crystal; space group; system; method; volume [Å³ per atom]; observed
NiCu4P2; I4/m; -; r2SCAN+rVV10; 13; -
SrGa2GeN4; P21; -; r²SCAN; 13; -
titanium tungsten nitride TiW3N4; Pm-3m, No. 221; -; r²SCAN; 10; -
intermetallic BaIn2AlSn; I4mm, No. 107; -; r²SCAN; 29; -
gallium titanium nitride GaTiN; P4/nmm, No. 129; -; r²SCAN; 13; -
ZrSnSiO6; Imma, No. 74; -; r2SCAN+rVV10; 11; -
Cu2FeAlRh2O7; R3m, No. 160; -; r2SCAN+U+rVV10; 11; -
lutetium molybdenum oxide Lu2MoO5; Cmcm, No. 63; -; r²SCAN; 13; -
sodium silver iron sulfide NaAgFe2S4; P2_1, No. 4; -; r²SCAN; 23; -
ordered In0.5Ga0.5VO3; Pnma, No. 62; -; r2SCAN+U; 11; -
RuPoBr6; Fdd2, No. 43; -; r2SCAN+rVV10; 31; -
manganese phosphide Mn3P2; C2/m, No. 12; -; r2SCAN+rVV10; 13; -
CoOF; Pmn2_1, No. 31; -; r²SCAN; 10; -
ordered Hg0.5Zn0.5Se; C2/c, No. 15; -; r²SCAN; 25; -
alpha-Bi2Mo3O12; -; -; r2SCAN+rVV10; 14; volume = 14.13 Å³/atom (296 K, diffraction)
C5H4; Pm, No. 6; -; r2SCAN+rVV10; 7; -
molybdenum aluminum carbide MoAl4C3; R-3m, No. 166; -; r²SCAN; 12; -
cadmium telluride CdTe; Pnma, No. 62; -; r2SCAN+rVV10; 36; CdTe (F-43m): volume = 34.01 Å³/atom (diffraction)
copper hafnium vanadium oxide CuHfVO5; P-1, No. 2; -; r²SCAN; 11; -
γ-P3N5; Imm2, No. 44; spin-restricted; r2SCAN+rVV10; 9; P3N5 (Imm2): volume = 9.25 Å³/atom (diffraction)
lithium iron nitride Li2Fe3N3; P1, No. 1; -; r²SCAN; 10; -
vanadium nickel antimonide V3NiSb5; Pm, No. 6; -; r2SCAN+rVV10; 20; -
D8m V5Si3; -; -; r²SCAN; 13; volume = 13.21 Å³/atom (diffraction)
magnesium indium nitride MgInN; R-3m, No. 166; -; r²SCAN; 18; -
ScAlSiO5; Pnma; -; r²SCAN; 12; -
cesium aluminum silicide Cs4Al4Si19; R3c, No. 161; -; LAK; 23; -
strontium zirconium oxide Sr3ZrO5; Pnma, No. 62; -; r²SCAN; 16; -
intermetallic TiTaCr; P3m1, No. 156; -; r²SCAN; 16; -
Al3C2N; R-3m, No. 166; -; r²SCAN; 11; -
HgGeSb2; I-42d; -; r2SCAN+rVV10; 31; -
LiMgNi2Ti8N12; C2/m, No. 12; -; r²SCAN; 10; -
cobalt carbide CoC4; P-3m1, No. 164; -; r2SCAN+rVV10; 9; -